First-principles data

compound & symmetry & case & functional & cell volume per atom [Å3/atom] & experiment \\
\hline
PbHgSSe & R3m & - & DFT-LDA & 30.7 & - \\
Pb2TiSnO6 & I4/mmm & - & PET-MAD-S 1.6 (machine-learned potential) & 12.9 & - \\
niobium(III) nitride & P6$_3$mc & - & revTPSS & 13.3 & NbN (Fm-3m): volume 10.57 Å³/atom (diffraction) \\
Sn2PbSi & R3m & - & r2SCAN meta-GGA & 32.7 & - \\
Ti$_2$VCu$_3$ & P3m1 & at p = 15 GPa & r2SCAN meta-GGA & 12.4 & - \\
ZrSn$_2$PtS$_8$ & C2/m & - & GGA-PBEsol & 22.2 & - \\
tetragonal silver gallium disulfide & - & at p = 2 GPa & DFT-LDA & 20.1 & AgGaS2 (I-42d) at ambient pressure: volume 21.30 Å³/atom (diffraction) \\
TaVMoO$_8$ & Cm & uniaxial [001] strain of +2% & r2SCAN meta-GGA & 13.5 & - \\
tetragonal MoTiBa$_2$O$_6$ & P4/mmm, #123 & - & GGA-PBE & 13.2 & - \\
MgZnO$_2$ & Pmn2$_1$ & uniaxial [010] strain of -3% & MACE-MPA-0 (machine-learned potential) & 12.1 & - \\
wurtzite MgO & P63mc & - & GGA-PBE & 12.2 & MgO (Fm-3m): volume 9.35 Å³/atom (300 K, diffraction) \\
ZrTiN$_2$ & C2/m & R$\bar{3}$m ordering & DFT-LDA & 10.3 & - \\
Hg$_4$SbB$_3$O$_{10}$ & Cm & - & GGA-PBE & 15.5 & - \\
YZnPO & R-3m & +0.8% biaxial strain in the (10-10) plane & GGA-PBEsol & 16.2 & - \\
Tl$_2$SrPbI$_6$ & C2/m & - & GGA-PBEsol & 40.5 & - \\
La$_8$Ni$_2$V$_2$O$_{17}$ & C2 & - & PBE+U & 13.8 & - \\
Bi$_2$InGaO$_6$ & P$\bar{6}$m2 & at p = 6 GPa & GGA-PBEsol & 13.8 & - \\
Pb$_2$SnSSe$_2$ & Immm & - & MACE-MPA-0 (machine-learned potential) & 28.5 & - \\
vacancy-ordered double perovskite Cs2SnCl6 & Fm-3m & -1.5% biaxial strain in the (001) plane & PET-MAD-S 1.6 (machine-learned potential) & 31.4 & unstrained Cs2SnCl6 (Fm-3m): volume 30.97 Å³/atom (diffraction) \\
K$_2$Al$_2$SSe$_3$ & P3m1 & - & PET-OMAD-S+D3(BJ) (machine-learned potential) & 25.7 & - \\
Sn$_2$SSe & P4/mmm & uniaxial [100] strain of -1.6% & GGA-PBEsol & 24.8 & - \\
forsterite (Mg2SiO4) & Pnma & -1.5% uniaxial strain along [100] & PET-OMat-S (machine-learned potential) & 10.6 & unstrained Mg2SiO4 (Pnma): volume 10.37 Å³/atom (diffraction) \\
BaSrZrSnO$_6$ & I$\bar{4}$ & - & SevenNet-l3i5 (machine-learned potential) & 14.6 & - \\
RuCu & Cmmm & - & GGA-PBEsol & 12.8 & - \\